Simulation summary

Within PBE+D3(BJ), MgCdTe₂ (P3m1) ((0001)-plane biaxial strain: +1.6%) is found to have a volume of 34.2 Å³/atom.
Within DFT (LDA), GeSnO₃ (Pm3̄m) is found to have a bulk modulus of 184 GPa.
Within DFT-PBE, NiPtZr₂ (P4/mmm) is found to have a formation energy of -0.64 eV/atom.
Within DFT-PBEsol, L11 PtCu (R-3m) (+1% biaxial strain in the (0001) plane) is found to have a mean Fermi velocity of 7.144 10⁵ m/s, an energy relative to the unstrained cell of 3.082 meV/atom and a mean in-plane stress, positive in tension of 3.887 GPa.
Within PBE+U, FeB₂O₄ (C2/c) is found to have a largest spin moment on one atom of 3.760 μB.
Within r2SCAN+rVV10, alpha-plumbous oxide (remark: doubtful: it includes the strain energy of another functional's geometry) is found to have a formation energy of -1.36 eV/atom. In the lab, it shows a formation enthalpy of -217.3 kJ/mol (litharge, 298 K).
Mo₅W₃N₈ (P3̄m1) (under 12 GPa pressure) was studied in vdW-DF-C09, where its density of states within about 0.4 eV of the Fermi level equals 0.363 states/eV per atom.
Within DFT-PBE, In₃PAs₂ (P3m1) (remark: doubtful: the k-mesh, or the interpolation on it, may be too coarse) is found to have a longitudinal speed of sound in a polycrystal of 3.966 km/s, a transverse speed of sound in a polycrystal of 2.051 km/s and an elastic Debye temperature of 223.6 K.
In₃Pt₂Sc (R3m) was studied in PET-OMat-S (machine-learned potential), where its formation energy equals -0.66 eV/atom.
Pd₂RuCo₂Si₅ (P4mm) was studied in DFT-PBEsol, where its density equals 7.818 g/cm³, its mean distance to the nearest neighbour equals 2.465 Å, its lattice constant a equals 2.851 Å, its lattice constant c equals 14.96 Å and its mean distance from the Ru site to its 13 nearest neighbours equals 2.637 Å.
Within AM05, Au₃Sn (I4/mmm) is found to have a density of states within about 0.2 eV of the Fermi level of 0.248 states/eV per atom and a mean Fermi velocity of 9.005 10⁵ m/s.
Within DFT-r2SCAN, ZnPbSeTe (Fmmm) is found to have a density of states within about 0.2 eV of the Fermi level of 0.296 states/eV per atom.
SnGeSi₁₂ (R3m) ((0001)-plane biaxial strain: -1.5%) was studied in DFT-PBEsol, where its energy relative to the unstrained cell equals 5.978 meV/atom and its mean in-plane stress, positive in tension equals -3.061 GPa.
cubic perovskite NbBaO₃ (Pm3̄m) was studied in PET-OMat-S (machine-learned potential), where its volume equals 14.3 Å³/atom. As measured, it has a volume of 13.18 Å³/atom (diffraction).
Within DFT (LDA), ZnCdSSe (P3m1) is found to have a hole mass (harmonic mean over directions) of 0.276 m_e.
Within DFT-r2SCAN, Ni₄PtCoFe₄ (Pm) (remark: doubtful: it includes the strain energy of another functional's geometry) is found to have a formation energy of -0.10 eV/atom.